DFT results

Calculations on a neutral Ga interstitial in Ni6ZnGa8 in R-3 (30-atom cell) with DFT-PBEsol yield a N(E) within ~0.4 eV of E_F of 0.282 states/eV per atom.
With DFT-PBEsol, we obtain for the neutral Sn self-interstitial in CaSnN₂ in I4̄2d, #122 (calculated in a cell of 32 atoms) a computed maximum bandgap in the neighbourhood of the Fermi energy of 0.585 eV and a computed ε(lowest unoccupied) − ε(highest occupied) of 0.585 eV. As measured, undoped CaSnN2 (R-3m) has a band gap of 2.3 eV (UV-vis diffuse reflectance).
With DFT-PBEsol, we obtain for TiTa₂Ru₄Al(112̄0) in R3̄m, #166 (thickness t = 6.5 Å) a N(E) within ~0.2 eV of E_F of 0.785 states/eV per atom.
Calculations on YPtPdIn(110) in F4̄3m, #216 (thickness t = 7.1 Å) with DFT-r2SCAN yield a computed E_gap of 0.00 eV.
Calculations on Nb substituting for Ta in TaMnPt2 in P4/mmm (1 in 8) with TM (remark: doubtful: the average over energy may be far from the value at the Fermi level itself, and can even change the other way) yield a N(E) within ~0.4 eV of E_F of 0.435 states/eV per atom and an electron spin polarization in an energy window around E_F of -52.08 %.
With optPBE-vdW, we obtain for ScAu₂Zn(110) in Fm3̄m, #225 (thickness t = 6.9 Å) (remark: doubtful: it includes the strain energy of another functional's geometry) a surface energy σ of 1.09 J m-2.
Calculations on a neutral Li-site vacancy in double perovskite LiLa₂MoO₆ (calculated in a cell of 40 atoms) with DFT-r2SCAN yield a computed maximum bandgap in the neighbourhood of the Fermi energy of 2.314 eV and a computed ε(lowest unoccupied) − ε(highest occupied) of 0.189 eV.
With N12, we obtain for the (11-20) surface of PtAg2Cu4 in R3m (6.8 Å film) (remark: doubtful: it includes the strain energy of another functional's geometry) a surface energy σ of 1.41 J m-2.
Calculations on a sheet of PH4I in P4/nmm (1 layer) with r2SCAN+D4 (remark: doubtful: it includes the strain energy of another functional's geometry) yield an enthalpy of formation of -0.07 eV per atom.
With DFT-PBEsol, we obtain for the (11-20) surface of Nb4V2Mo3 in P-3m1 (6.7 Å film) a surface energy σ of 2.77 J m-2.
With DFT-HSE06, we obtain for KRb₃Li₄Te₄ in I4mm, #107 a density ρ of 3.619 g/cc, a mean nearest-neighbor separation of 3.116 Å, an a of 6.953 Å, a c-axis lattice parameter of 15.82 Å, a mean nearest-neighbour (NN) distance of rubidium for a coordination number of 14 of 3.895 Å and a mean nearest-neighbour (NN) distance of potassium for a coordination number of 14 of 3.868 Å.
With DFT-r2SCAN, we obtain for InGa₂BAs₄(010) in Cm, #8 (thickness t = 3.9 Å) a surface energy σ of 0.42 J m-2.
Calculations on MgAg₂TeSe₄(110) in Imma, #74 (thickness t = 11.1 Å) with DFT-r2SCAN yield a N(E) within ~0.2 eV of E_F of 0.401 states/eV per atom.
With DFT-r2SCAN, we obtain for a neutral Pd-site vacancy (13-fold site) in Pd₂Sn in P6̄2m, #189 (calculated in a cell of 27 atoms) a mean outward relaxation of the nearest neighbours around the defect of -0.016 Å and a greatest distance moved by any host atom of 0.067 Å.
With PBEsol+DMFT, we obtain for Fe₂PdNi₆(001) in C2/m, #12 (thickness t = 21.4 Å) a largest local d moment surviving at long times in the paramagnet of 2.618 μ_B and a maximum instantaneous local moment of a d shell of 2.801 μ_B.
Calculations on ZrMoO4 in I41/amd with HISS yield a magnetic moment of 0.33 μB per atom.
With DFT-r2SCAN, we obtain for Rh4Cu3Ag2 in Imm2 a N(E) within ~0.4 eV of E_F of 1.099 states/eV per atom and a mixing enthalpy with respect to I4/mmm Rh₄Cu₅ and I4/mmm Rh₄Ag₅ of 33.40 meV/atom.
With DFT-HSE06, we obtain for a Pt atom occupying a Ni lattice site in NbNi₂Zn₃ in P4/mmm, #123 (1 of 8 replaced) a N(E) within ~0.4 eV of E_F of 0.360 states/eV per atom.
Calculations on Pt substituting for Si in In2Si2O7 in Fd-3m (1 in 8) with DFT-HSE06 yield a computed maximum bandgap in the neighbourhood of the Fermi energy of 3.540 eV and a computed ε(lowest unoccupied) − ε(highest occupied) of 3.540 eV.
Calculations on an As atom occupying a S lattice site in CsIrS₂ in P6₃/mmc, #194 (1 of 16 replaced) with r2SCAN+D3(BJ) (remark: doubtful: the moment doesn't fit the electron count, so bands are partly filled on this k-mesh) yield a net spin magnetization integrated over the cell of 0.778 μ_B and a maximum site-projected spin moment of 0.133 μ_B.
With DFT-PBEsol, we obtain for a Re atom occupying a Ta lattice site in TaNbO₅ in Cc, #9 (1 of 4 replaced) a net spin magnetization integrated over the cell of 2 μ_B.
Calculations on KRhSe₂(112̄0) in R3m, #160 (thickness t = 7.7 Å) with DFT-HSE06 yield a computed minimum direct energy gap of 1.252 eV.
Calculations on a 2D form of vanadium disulfide in Cmce, #64 (2-layer) with rev-vdW-DF2 yield a mean nearest-neighbor separation of 2.349 Å, a vertical distance between the top and bottom atoms of 8.956 Å and an avg. interlayer spacing of 5.977 Å.
Calculations on Ba₂CaB₂S₆(100) in C2/m, #12 (thickness t = 5.0 Å) with DFT-PBEsol yield a computed E_gap of 2.40 eV.
Calculations on ytterbium(II) bromide(010) in Pnnm, #58 (thickness t = 6.8 Å) with DFT-PBEsol (remark: 4f levels left out) yield an ionization potential of 7.33 eV.
Calculations on S substituting for N in Ta2CN in Cmc21 (1 in 8) with SevenNet-l3i5 (machine-learned potential) yield a substitutional energy of 1.79 eV.
Calculations on Mo₆CoRh in Pm3̄, #200 with DFT-r2SCAN yield a bulk modulus B of 268 GPa.
With DFT-HSE06, we obtain for a Sb atom occupying a Ga lattice site in hexagonal YGaO₃ in P6₃cm, #185 (1 of 6 replaced) a computed maximum bandgap in the neighbourhood of the Fermi energy of 3.167 eV and a computed ε(lowest unoccupied) − ε(highest occupied) of 3.167 eV.
With PBEsol+DMFT, we obtain for a neutral Se-site vacancy in nickel selenite in Pnma, #62 (calculated in a cell of 40 atoms) (remark: not the ground state) a largest local d moment surviving at long times in the paramagnet of 1.878 μ_B and a maximum instantaneous local moment of a d shell of 1.913 μ_B.
Calculations on a neutral Te-site vacancy (site 2 of 2) in Y₈CGe₃Te₄ in R3̄m, #166 (calculated in a cell of 32 atoms) with SOGGA (remark: doubtful: the moment doesn't fit the electron count, so bands are partly filled on this k-mesh) yield a net spin magnetization integrated over the cell of 0.983 μ_B and a maximum site-projected spin moment of 0.049 μ_B.
With r2SCAN+D3(BJ), we obtain for HfGe2 in Cmcm a cell volume per atom of 17.5 Å³ per atom. When it is measured, the volume is 18.03 Å³/atom (diffraction).
Calculations on a neutral Ti vacancy (8-fold site) in Ti3MnRh2 in P4/mmm (24-atom cell) with DFT-PBEsol yield a N(E) within ~0.4 eV of E_F of 0.518 states/eV per atom.